First-principles data

crystal; space group; system; functional; result; measured
Nb2TaC3; Immm; [010]–[100] shear strain: +3%; DFT-PBE; "density of electronic states g(E) within roughly 0.2 eV on either side of the Fermi level 0.338 states/eV per atom; strain energy per atom 5.223 meV/atom; shear stress component 5.056 GPa"; -
cubic zirconium nitride; -; -; WC; "density of electronic states g(E) within roughly 0.2 eV on either side of the Fermi level 0.328 states/eV per atom; mean Fermi velocity ⟨vF⟩ 10.38 10⁵ m/s"; -
AgLi3Nd2; R-3m; -; DFT-PBEsol; "density of electronic states g(E) within roughly 0.2 eV on either side of the Fermi level 2.731 states/eV per atom; DOS spin polarization near EF 73.04 %; maximum local spin moment 3.395 μ_B"; -
Ag8S; Immm; started as Immm; DFT-r2SCAN; density of electronic states g(E) within roughly 0.2 eV on either side of the Fermi level 0.157 states/eV per atom; -
RhCu5Al2; R-3m; -; rev-vdW-DF2; density of electronic states g(E) within roughly 0.2 eV on either side of the Fermi level 0.308 states/eV per atom; -
FeSrOTe; Cmcm; -; PBE+U; "density of electronic states g(E) within roughly 0.2 eV on either side of the Fermi level 0.065 states/eV per atom; DOS spin polarization near EF -19.29 %; maximum local spin moment 3.547 μ_B"; -
PtNbSe2Te2; P2/m; -; rev-vdW-DF2; density of electronic states g(E) within roughly 0.2 eV on either side of the Fermi level 0.709 states/eV per atom; -
TaSi4C3Ge2; P3m1; -; DFT (LDA); density of electronic states g(E) within roughly 0.2 eV on either side of the Fermi level 0.305 states/eV per atom; -
AuNaCl2; Amm2; -; DFT-PBE; density of electronic states g(E) within roughly 0.2 eV on either side of the Fermi level 0.086 states/eV per atom; -
CrLaGe3; P63/mmc; [11-20] axis strained uniaxially by -1.5%; DFT-PBEsol; "density of electronic states g(E) within roughly 0.2 eV on either side of the Fermi level 0.389 states/eV per atom; DOS spin polarization near EF -45.12 %; maximum local spin moment 1.466 μ_B"; unstrained CrLaGe3 (hexagonal BaNiO3-type, P63/mmc): ordered moment 1.22 μB (for Cr, neutron diffraction)
Ga4C; P-43m; at 2 GPa; DFT (LDA); density of electronic states g(E) within roughly 0.2 eV on either side of the Fermi level 0.316 states/eV per atom; -
AlB2-type ScB2; P6/mmm; +1% uniaxial strain along [11-20]; DFT (LDA); "density of electronic states g(E) within roughly 0.2 eV on either side of the Fermi level 0.309 states/eV per atom; mean Fermi velocity ⟨vF⟩ 5.956 10⁵ m/s"; -
LaLuGa2S6; P4/mmm; -; DFT-PBE; density of electronic states g(E) within roughly 0.2 eV on either side of the Fermi level 0.249 states/eV per atom; -
SnGeSi2P4; I-4; -; r²SCAN+rVV10; density of electronic states g(E) within roughly 0.2 eV on either side of the Fermi level 0.316 states/eV per atom; -
AlW; Cmmm; -; DFT-r2SCAN; "density of electronic states g(E) within roughly 0.2 eV on either side of the Fermi level 0.412 states/eV per atom; mean Fermi velocity ⟨vF⟩ 7.409 10⁵ m/s"; -
iridium ditelluride; P-3m1; -; DFT-r2SCAN; "density of electronic states g(E) within roughly 0.2 eV on either side of the Fermi level 0.547 states/eV per atom; mean Fermi velocity ⟨vF⟩ 5.993 10⁵ m/s"; -
Ga3PNSb; Cm; -; DFT (LDA); density of electronic states g(E) within roughly 0.2 eV on either side of the Fermi level 0.122 states/eV per atom; -
ZrTaSe4; P2/m; -; AM05; density of electronic states g(E) within roughly 0.2 eV on either side of the Fermi level 0.372 states/eV per atom; -
NiPtGe; I-4m2; (001) in-plane biaxial strain of -1.5%; DFT-PBE; "density of electronic states g(E) within roughly 0.2 eV on either side of the Fermi level 0.347 states/eV per atom; mean Fermi velocity ⟨vF⟩ 8.124 10⁵ m/s; strain energy per atom 3.383 meV/atom; ⟨σ∥⟩ (tension positive) -2.161 GPa"; -
PtSi; Pm-3m; at 12 GPa; DFT (LDA); "density of electronic states g(E) within roughly 0.2 eV on either side of the Fermi level 0.296 states/eV per atom; mean Fermi velocity ⟨vF⟩ 11.03 10⁵ m/s; ΔH relative to Pnma 371.1 meV/atom"; -
AuAlNCl; R3m; on the lattice of AgAlNCl; PBE+D3(BJ); density of electronic states g(E) within roughly 0.2 eV on either side of the Fermi level 0.521 states/eV per atom; -
IrRh2Co3; Cm; -; DFT-r2SCAN; "density of electronic states g(E) within roughly 0.2 eV on either side of the Fermi level 0.938 states/eV per atom; DOS spin polarization near EF -20.24 %; maximum local spin moment 2.106 μ_B"; -
AgNb; Pmma; -; DFT-PBEsol; "density of electronic states g(E) within roughly 0.2 eV on either side of the Fermi level 0.609 states/eV per atom; mean Fermi velocity ⟨vF⟩ 5.091 10⁵ m/s"; -
PtRuS4; Cmmm; -; DFT-PBE; density of electronic states g(E) within roughly 0.2 eV on either side of the Fermi level 0.940 states/eV per atom; -